Computed values

1. GeSi₃ (space group P3m1, #156): PBEsol (remark: without LO-TO splitting) highest zone-center phonon frequency 490 cm-1; vs lab value: Si0.75Ge0.25 (diamond-type random alloy, Fd-3m): highest zone-centre phonon 502 cm⁻¹ (film, 300 K, Raman scattering)
2. CoPt (space group Pm-3m, #221): revTPSS formation energy 0.1 eV/atom; vs lab value: CoPt (P4/mmm): formation enthalpy -26.8 kJ/mol (ordered)
3. LaLiOS (space group P4/nmm, #129): MACE-MPA-0 (machine-learned potential) volume 18 Å³/atom
4. L12 NiPt₃ (space group Pm-3m, #221): PET-OMat-S (machine-learned potential) (remark: not the ground state) volume 15 Å³/atom
5. B1 OSr, [001] axis strained uniaxially by -2%: SCAN energy relative to the unstrained cell 3.971 meV/atom, uniaxial stress, positive in tension -3.768 GPa
6. SiO2 (space group P6422), -1.2% uniaxial strain along [1-100]: Vashishta (force field) energy relative to the unstrained cell 0.400 meV/atom, uniaxial stress, positive in tension -0.813 GPa
7. Al₃AsGa₃P₅ (space group Pmm2, #25), [100] axis strained uniaxially by -0.5%: PBE longest distance from Al to its first shell of neighbours 2.463 Å, mean transverse strain 0.112 %
8. AsB₃InN₃ (space group P3m1, #156): rSCAN density of states within about 0.2 eV of the Fermi level 0.140 states/eV per atom
9. B₃N₄Sc (space group P-43m, #215): PBE formation energy -0.6 eV/atom
10. NbS₄W (space group P-6m2, #187), at 1 GPa: PBE+D3(BJ) density of states within about 0.2 eV of the Fermi level 0.422 states/eV per atom
11. AsSe (space group Fm-3m), on the lattice of AsTe: MACE-MPA-0 (machine-learned potential) shear modulus (Hill average) 22.07 GPa, Young's modulus (Hill average) 53.17 GPa, elastic constant C11 91.72 GPa, elastic constant C12 -0.84 GPa, elastic constant C44 12.76 GPa, Poisson's ratio (Hill average) 0.205; vs lab value: unstrained AsSe (amorphous): Young's modulus 12.96 GPa
12. Mo₄S₄Se₃Te (space group P3m1, #156): GFN1-xTB (tight binding) (remark: doubtful: it relaxed to a cell whose proportions differ from the given one's by over 8%) shear modulus (Hill average) 25.69 GPa, Young's modulus (Hill average) 66.25 GPa, elastic constant C11 139.9 GPa, elastic constant C12 25.58 GPa, elastic constant C13 13.64 GPa